Bi4Te4I3Cl in Cm, No. 8 was studied in LDA, where its calculated E_g^dir equals 0.976 eV. Within HSE12, PbBaGe2O6 in Fm-3m, No. 225 is found to have a calculated E_g^dir of 2.036 eV and a direction-averaged hole mass m_h (harmonic mean) of 0.881 mₑ. Within PBEsol, Ti2PbSrO6 in Pmm2, No. 25 is found to have a calculated E_g^dir of 2.216 eV. Within HISS, ReNCl4 in I4, No. 79 (at 4 GPa) is found to have a calculated E_g^dir of 2.314 eV. tetragonal PbTiO3 in P4mm (+2% biaxial strain in the (100) plane) was studied in LDA, where its calculated E_g^dir equals 2.734 eV. RhBiI6 in C2, No. 5 was studied in rVV10, where its calculated E_g^dir equals 1.065 eV. Al2Se2ClBr in Cm, No. 8 (on the lattice of Al2Te2ClBr) was studied in rSCAN, where its calculated E_g^dir equals 3.411 eV. Within HSE06, Zn4MgS3Te2 in Imm2, No. 44 (-2% uniaxial strain along [100]) is found to have a calculated E_g^dir of 1.986 eV. Within HSEsol, Al5N2P3 in R3m, No. 160 is found to have a calculated E_g^dir of 0.536 eV and a direction-averaged hole mass m_h (harmonic mean) of 0.396 mₑ. MgLi2SiTe4 in I-42m (+2% uniaxial strain along [100], other dimensions held) was studied in r2SCAN0, where its calculated E_g^dir equals 3.102 eV. pyrochlore Hf2Y2O7 in Fd-3m, No. 227 was studied in SCAN+rVV10, where its calculated E_g^dir equals 3.838 eV. Within PBE0, ScAgFr2Br2Cl4 in I4/mmm, No. 139 is found to have a calculated E_g^dir of 5.369 eV. CrSi2 in Fddd, No. 70 was studied in HSE06, where its calculated E_g^dir equals 1.094 eV. Experimentally, CrSi2 (P6222) has a smallest direct gap of 0.67 eV (optical absorption). cubic ZnSe (-1.5% uniaxial strain along [111]) was studied in HSE06, where its calculated E_g^dir equals 2.393 eV. When unstrained ZnSe (cubic, F-43m) is measured, the band gap is 2.8 eV. Within HSE06, Al3AsSb2 in P3m1, No. 156 (at 2 GPa) is found to have a calculated E_g^dir of 1.204 eV. Within WC, Al2InP3 in Imm2, No. 44 is found to have a calculated E_g^dir of 1.543 eV. ZnHgCdMgTe4 in Pm, No. 6 was studied in HSE06, where its calculated E_g^dir equals 1.531 eV. PdSeO3 in P21/m (-2.4% biaxial strain in the (001) plane) was studied in r2SCAN0, where its calculated E_g^dir equals 4.102 eV. TaNa7O6 in R3, No. 146 was studied in HSE06, where its calculated E_g^dir equals 4.436 eV. ZnS in P3m1, No. 156 (+2% biaxial strain in the (10-10) plane, other dimensions held) was studied in DD-r2SCANH, where its calculated E_g^dir equals 3.654 eV. In experiments on ZnS (sphalerite, F-43m), the band gap is 3.8 eV (p-type). Within GW (G₀W₀@HSE06), GeSi3 in Cmcm, No. 63 is found to have a calculated E_g^dir of 1.292 eV. Mg2Si in Fm-3m, No. 225 (+3% shear strain between [001] and [110]) was studied in HSE12, where its calculated E_g^dir equals 2.614 eV. As measured, unstrained Mg2Si (Fm-3m) has a smallest direct gap of 2.17 eV (roughly, at 77 K, by reflectivity). SnZn2GeN4 in I-4, No. 82 was studied in HSE06, where its calculated E_g^dir equals 2.074 eV, its direction-averaged hole mass m_h (harmonic mean) equals 0.383 mₑ, its VRH shear modulus G equals 86.24 GPa, its modulus of elasticity (Hill average) equals 221.0 GPa, its elastic constant C11 equals 231.8 GPa and its elastic constant C12 equals 130.0 GPa. Within DD-RSH-CAM, YCuGeS4 in I-4, No. 82 is found to have a calculated E_g^dir of 2.299 eV. Within DD-r2SCANH+SOC, Cs4TlBr5 in I4 is found to have a calculated E_g^dir of 6.071 eV. Within HSE06, RuAsSe in P21/c (on the lattice of FeAsSe) is found to have a calculated E_g^dir of 1.795 eV. WMo2Se2Te4 in P3m1 (-1% biaxial strain in the (0001) plane) was studied in HSE06, where its calculated E_g^dir equals 0.999 eV. Within HSE06, TlPbRbBr6 in P312, No. 149 (+0.75% biaxial strain in the (11-20) plane) is found to have a calculated E_g^dir of 2.472 eV. Within AM05, PbZr3Ba4O12 in Im-3m, No. 229 is found to have a calculated E_g^dir of 2.489 eV. Within HSE06, CdBeSSe in Pmn21 (+2.4% biaxial strain in the (001) plane, other dimensions held) is found to have a calculated E_g^dir of 2.841 eV. Within WC, Al3P2As in Cm, No. 8 is found to have a calculated E_g^dir of 1.510 eV. AlMg2NaS4 in I-42m, No. 121 (-1.2% biaxial strain in the (100) plane) was studied in r2SCAN+D3(BJ), where its calculated E_g^dir equals 4.210 eV.